formula & space group & system & functional & remark & result & measured \\
\hline
Ag₄AsF & R3̄m & - & DFT-PBEsol & - & unit-cell parameter a 4.753 Å; unit-cell parameter c 15.29 Å; theoretical density 8.753 g/cc; average nearest-neighbor distance ⟨dNN⟩ 2.460 Å; shortest bond length from As to its first coordination sphere 2.603 Å; distance from As to its farthest first-shell neighbor 2.754 Å & - \\
HfZrS4 & P-1 & C2/m order with 33% unlike pairs & r2SCAN+D3(BJ) & - & unit-cell parameter a 3.647 Å; cell length b 6.892 Å; unit-cell parameter c 11.28 Å; theoretical density 4.908 g/cc; average nearest-neighbor distance ⟨dNN⟩ 2.542 Å & - \\
SnCuAg₂ & Pmm2 & (001) biaxial strain, ε = +2% & DFT-PBE & - & unit-cell parameter a 4.812 Å; cell length b 6.107 Å; unit-cell parameter c 4.964 Å; theoretical density 9.061 g/cc; average nearest-neighbor distance ⟨dNN⟩ 2.861 Å; shortest bond length from Cu to its first coordination sphere 2.877 Å & - \\
Al₂O₃ & R3m & - & DFT-PBEsol & - & unit-cell parameter a 3.020 Å; unit-cell parameter c 17.34 Å; theoretical density 3.708 g/cc; average nearest-neighbor distance ⟨dNN⟩ 1.870 Å & Al2O3 (sapphire, R-3c): density = 3.98 g/cm³ (293 K) \\
Al₂Ni₅Fe₄Sc & P4/mmm & - & DFT-PBE & - & unit-cell parameter a 3.586 Å; unit-cell parameter c 11.40 Å & - \\
Ag2I3 & R-3c & at 4.5 GPa & DFT-r2SCAN & - & unit-cell parameter a 7.110 Å; unit-cell parameter c 19.81 Å; theoretical density 6.850 g/cc; average nearest-neighbor distance ⟨dNN⟩ 2.890 Å; shortest bond length from Ag to its first coordination sphere 2.890 Å; distance from Ag to its farthest first-shell neighbor 2.908 Å & - \\
NbYO₄ & Cmmm & pressurized to 12 GPa & DFT-r2SCAN & - & unit-cell parameter a 6.785 Å; cell length b 6.926 Å; unit-cell parameter c 3.192 Å; theoretical density 5.442 g/cc; average nearest-neighbor distance ⟨dNN⟩ 1.994 Å; shortest bond length from Nb to its first coordination sphere 1.911 Å & NbYO4 (C2/c) at ambient pressure: density = 5.52 g/cm³ \\
Hf₂Se₃S & - & two-dimensional crystal, uniaxial ε = -0.8% along the shortest lattice translation & DFT-PBEsol & - & unit-cell parameter a 3.656 Å; cell length b 6.376 Å; average nearest-neighbor distance ⟨dNN⟩ 2.591 Å; thickness between the outermost atoms 3.199 Å; shortest bond length from Se to its first coordination sphere 2.647 Å; distance from Se to its farthest first-shell neighbor 2.664 Å & - \\
Sb₂Te₃ & - & two-dimensional crystal & DFT-PBE & - & unit-cell parameter a 4.282 Å; cell length b 10.78 Å; average nearest-neighbor distance ⟨dNN⟩ 2.921 Å; thickness between the outermost atoms 6.491 Å & - \\
BiLiO₃ & R3̄c & - & DFT-PBEsol & - & unit-cell parameter a 5.404 Å; unit-cell parameter c 14.22 Å; theoretical density 7.308 g/cc; average nearest-neighbor distance ⟨dNN⟩ 1.952 Å & - \\
FeAl & Pm-3m & - & DFT-PBE & - & unit-cell parameter a 2.881 Å; theoretical density 5.749 g/cc; average nearest-neighbor distance ⟨dNN⟩ 2.495 Å & a = 2.9 Å (CsCl type), density = 5.37 g/cm³ (ordered bcc) \\
Na6ZnSn2 & C2/m & - & DFT-r2SCAN & - & unit-cell parameter a 10.00 Å; cell length b 5.442 Å; unit-cell parameter c 9.287 Å; theoretical density 2.925 g/cc; average nearest-neighbor distance ⟨dNN⟩ 2.963 Å; conventional unit cell angle β 98.00 deg & a = 10.077, b = 5.473, c = 9.316 Å (single crystal, 293 K, single-crystal X-ray diffraction, on the paper's own axes) \\
PdCs₂I₂F₄ & C2/m & - & DFT-PBE & doubtful: the cell may not be fully relaxed & unit-cell parameter a 10.89 Å; unit-cell parameter c 8.839 Å; theoretical density 4.044 g/cc; average nearest-neighbor distance ⟨dNN⟩ 2.412 Å; shortest bond length from Pd to its first coordination sphere 1.983 Å; distance from Pd to its farthest first-shell neighbor 1.983 Å & - \\
Ni₉BaSb₅ & P6₃/mmc & - & DFT-PBE & - & unit-cell parameter a 7.117 Å; unit-cell parameter c 11.99 Å & - \\
IrTiSi₂ & Pmn2₁ & - & DFT-PBE & - & unit-cell parameter a 3.945 Å; cell length b 5.725 Å; unit-cell parameter c 5.055 Å; theoretical density 8.618 g/cc; average nearest-neighbor distance ⟨dNN⟩ 2.519 Å & - \\
MnFeNi & Imm2 & +2.4% biaxial strain in the (001) plane & DFT-PBEsol & doubtful & unit-cell parameter a 2.469 Å; cell length b 3.544 Å; unit-cell parameter c 7.172 Å; theoretical density 8.967 g/cc; average nearest-neighbor distance ⟨dNN⟩ 2.379 Å; shortest bond length from Mn to its first coordination sphere 2.375 Å & - \\
WCeSr₂S₆ & P4/mmm & pressurized to 2 GPa & DFT-PBEsol & - & unit-cell parameter a 4.912 Å; unit-cell parameter c 9.854 Å; theoretical density 4.829 g/cc; average nearest-neighbor distance ⟨dNN⟩ 2.623 Å; shortest bond length from W to its first coordination sphere 2.346 Å; distance from W to its farthest first-shell neighbor 2.456 Å & - \\
Ga₃AlCu₄O₈ & P3̄m1 & (0001) biaxial strain, ε = -1.2% & DFT-PBE & - & unit-cell parameter a 2.950 Å; unit-cell parameter c 23.18 Å; theoretical density 5.877 g/cc; average nearest-neighbor distance ⟨dNN⟩ 1.904 Å; shortest bond length from Ga to its first coordination sphere 1.998 Å; distance from Ga to its farthest first-shell neighbor 1.998 Å & - \\
Rh₄GdB₄ & P4₂/nmc & - & PBE+U & - & unit-cell parameter a 5.341 Å; unit-cell parameter c 7.486 Å & a = 5.309, c = 7.417 Å (CeCo4B4 type) \\
CSi9 & Cm & -1.2% uniaxial strain along [001] & DFT-r2SCAN & - & unit-cell parameter a 12.22 Å; cell length b 3.693 Å; unit-cell parameter c 8.961 Å; theoretical density 2.490 g/cc; average nearest-neighbor distance ⟨dNN⟩ 2.173 Å; shortest bond length from Si to its first coordination sphere 1.914 Å & - \\
Ge2SiC & P3m1 & at 1 GPa & rev-vdW-DF2 & - & unit-cell parameter a 3.015 Å; unit-cell parameter c 8.253 Å; theoretical density 4.736 g/cc; average nearest-neighbor distance ⟨dNN⟩ 2.059 Å; shortest bond length from C to its first coordination sphere 1.846 Å; distance from C to its farthest first-shell neighbor 2.032 Å & - \\
Ga₃PAs₂ & Cc & - & DFT-r2SCAN & - & unit-cell parameter a 6.848 Å; cell length b 11.86 Å; unit-cell parameter c 6.846 Å; theoretical density 4.939 g/cc; average nearest-neighbor distance ⟨dNN⟩ 2.393 Å; conventional unit cell angle β 109.4 deg & - \\
SnSiO4 & P2 & +1.6% biaxial strain in the (010) plane & DFT-PBEsol & - & unit-cell parameter a 5.831 Å; cell length b 5.187 Å; unit-cell parameter c 8.536 Å; theoretical density 4.109 g/cc; average nearest-neighbor distance ⟨dNN⟩ 1.720 Å; shortest bond length from Si to its first coordination sphere 1.625 Å & - \\
WTaSe₄ & P3̄m1 & -1.6% strain applied along the [11̄00] axis & PBE+D3(BJ) & - & unit-cell parameter a 3.317 Å; unit-cell parameter c 25.45 Å; theoretical density 9.229 g/cc; average nearest-neighbor distance ⟨dNN⟩ 2.553 Å; shortest bond length from W to its first coordination sphere 2.537 Å; distance from W to its farthest first-shell neighbor 2.550 Å & unstrained W0.50Ta0.50Se2 (alloy, CdCl2 type, R-3m): density = 8.999 g/cm³ (powder, X-ray density) \\